First-principles data

AM05 run on SrMgZnCuSi2 (space group C2/m, monoclinic) (remark: doubtful: it includes the strain energy of another functional's geometry) finished: formation energy = -0.3 eV per atom
PET-MAD-S 1.6 (machine-learned potential) run on K2PbSeTe (space group P2_1/m, monoclinic) finished: formation energy = -1.0 eV per atom
PET-MAD-S 1.6 (machine-learned potential) run on HfTa2MoC4 (space group I-4m2) finished: formation energy = -0.6 eV per atom
r²SCAN+rVV10 run on RuRhCoAl3 (space group P3m1, trigonal) (remark: doubtful: it includes the strain energy of another functional's geometry) finished: formation energy = -0.8 eV per atom
DFT (PBEsol) run on CdZn5Se4Te2 (space group P31m, trigonal) finished: formation energy = -0.5 eV per atom
r²SCAN+rVV10 run on MgLaNi2As2 (space group P-3m1, trigonal) finished: formation energy = -0.9 eV per atom
SOGGA run on NiBi2O6 (space group P42/mnm) (remark: doubtful: it includes the strain energy of another functional's geometry) finished: formation energy = -0.9 eV per atom
DFT (PBEsol) run on LaMnO3 (space group R-3c, rhombohedral) finished: formation energy = -2.7 eV per atom [expt.: LaMnO3 (Pnma): formation enthalpy = -1425 kJ/mol (298.15 K, experimental standard enthalpy)]
BLYP+D3(BJ) run on Cs2GeBr6 (space group Fm-3m) (remark: doubtful: it includes the strain energy of another functional's geometry) finished: formation energy = -1.6 eV per atom
DFT-LDA run on NbRhNi2 (space group Pmmn, orthorhombic) (remark: doubtful: it includes the strain energy of another functional's geometry) finished: formation energy = -0.4 eV per atom
DFT (PBEsol) run on PdNiGeSi (space group Pmn2_1, orthorhombic) finished: formation energy = -0.5 eV per atom
r2SCAN meta-GGA run on Ti2Pt3Zn (space group C2/m) finished: formation energy = -0.9 eV per atom